1. SrCaIr2Si2 [P4mm, tetragonal], neutral silicon vacancy defect (site 1 of 2), 24-atom cell, chemical potentials of the pure elements: DFT-LDA (remark: doubtful: it includes the strain energy of another functional's geometry) E_f 3.5 eV
2. Zn5Se3Te2 [R3m, rhombohedral]: Stillinger-Weber (force field) C44 23.58 GPa, Poisson's ratio (Voigt–Reuss–Hill average) 0.319, longitudinal sound velocity v_l (polycrystalline) 4.620 km s⁻¹, S-wave velocity of the polycrystalline material 2.381 km s⁻¹, Debye temperature from elastic constants 271.2 K
3. Nb4CrN5 [I4/m, tetragonal], (100) facet, 6.9 Å slab: HSE06 hybrid DFT theoretical E_g 0.0 eV
4. RbMgBi [P4/nmm, tetragonal], (100) facet, 12.4 Å slab: DFT-LDA electron affinity (EA) 3.3 eV
5. Ir2Co5 [C2/m, monoclinic], (001) facet, 11.2 Å slab: DFT (PBEsol) surface energy per unit area 3.1 J/m^2
6. HfNiSi2 [P4/nmm, tetragonal], (100) facet, 11.0 Å slab: r2SCAN+rVV10 DOS near E_F (about ±0.2 eV) 0.507 states/eV per atom
7. wolframite-type MgWO4: LAK theoretical widest band gap in the vicinity of the Fermi level 3.925 eV, theoretical HOMO-LUMO energy gap ΔE_HL 3.925 eV [lab value: band gap 4.06 eV (wolframite, monoclinic)]
8. NaBa4B3N6 [Im-3m], neutral N interstitial, 28-atom cell: DFT (PBEsol) net μ_spin per cell 1 μ_B, maximum spin magnetic moment on a single atom 0.257 μ_B
9. Sc6PtSe2 [P-62m], (10-10) surface, 12.9 Å film: MS-B86bl DOS near E_F (about ±0.2 eV) 1.028 states/eV per atom
10. Ti3C2Si [P63/mmc, hexagonal], boron-for-carbon substitution, 1 in every 16 substituted: HSE06 hybrid DFT ΔE_sub 1.2 eV
11. NbCo5Al4 [P4/mmm, tetragonal], nickel-for-cobalt substitution (site 2 of 3), 1 in every 20 substituted: MS1 DOS near E_F (about ±0.4 eV) 0.358 states/eV per atom
12. Mg5Ga2 [C2/c]: HSE12s DOS near E_F (about ±0.4 eV) 0.292 states/eV per atom
13. MnRh5 [P4/mmm]: PBEsol+DMFT largest persistent d-electron local moment in the paramagnet 3.452 μ_B, largest instantaneous d-electron local moment 3.662 μ_B
14. NbW3Se4Te4 [P3m1, trigonal], molybdenum-for-tungsten substitution (site 2 of 3), 1 in every 9 substituted: HSE06 hybrid DFT DOS near E_F (about ±0.4 eV) 0.201 states/eV per atom
15. Rb2BaCd2Se4 [C2/m, monoclinic]: AM05 (remark: doubtful: it includes the strain energy of another functional's geometry) formation enthalpy -1.2 eV atom⁻¹
16. SnGe4C [I-4m2, tetragonal]: PBEsol+D3(BJ) (remark: doubtful: it includes the strain energy of another functional's geometry) formation enthalpy 0.5 eV atom⁻¹
17. ramsdellite-type TiO2, iridium-for-titanium substitution, 1 in every 8 substituted: HSE06 hybrid DFT ΔE_sub 8.0 eV
18. Zr3Ti2S10 [C2/m, monoclinic], freestanding sheet, layer count 1: MS1 (remark: doubtful: it includes the strain energy of another functional's geometry) formation enthalpy -1.5 eV atom⁻¹
19. Sc4C3 [I-43d], Ru substituting for Sc, 1 in 16: TPSS (remark: doubtful: it includes the strain energy of another functional's geometry) ΔE_sub 2.5 eV
20. Pt4Ni [I4/m], (110) surface, 8.6 Å film: r2SCAN meta-GGA average nearest-neighbor distance 2.616 Å, height difference between the highest and lowest nuclei in the film 7.375 Å, shortest interatomic distance 2.576 Å
21. Ge9Si5 [Cm, monoclinic], neutral silicon self-interstitial, Si-rich environment, 42 atoms per supercell: DFT-LDA (remark: doubtful: it includes the strain energy of another functional's geometry) E_f 3.4 eV
22. magnetite (Fe3O4) [Fd-3m]: optPBE-vdW DOS near E_F (about ±0.4 eV) 1.187 states/eV per atom, spin polarisation of the electronic states near the Fermi level -23.11 %, maximum spin magnetic moment on a single atom 3.685 μ_B [lab value: ordered moment 3.82 μB (single crystal, for Fe, 298 K, A (tetrahedral) site, 1.2% Ti, room temperature uncertain)]
23. CaY2Au2CuIn3 [Amm2, orthorhombic]: PET-OMat-S (machine-learned potential) K_0 69 GPa
24. BaGaAlS4 [P4/nbm, tetragonal]: PET-OMAD-S+D3(BJ) (machine-learned potential) Hill-averaged shear modulus G_H 19.28 GPa, E_Hill 49.27 GPa, C11 64.53 GPa, C12 16.92 GPa, C13 19.30 GPa, C33 99.08 GPa